hexagonal platinum (No. 194) by PBEsol → DOS near EF (about ±0.4 eV) 1.598 states/eV per atom
A-type lutetium sesquioxide (No. 164) by MACE-MPA-0 (machine-learned potential) → volume 12.7 Å3/atom; vs measured: Lu2O3 (I213): volume = 14.02 Å³/atom (diffraction)
monoclinic SnZrSe2S2 (No. 10), SL with (m, n) = (2, 2) by PBE+D3(BJ) → E_form -0.91 eV/atom
BiSnSbS4, ultrathin sheet by PBE0@PBE → calculated lowest direct band-gap energy E_dir 1.727 eV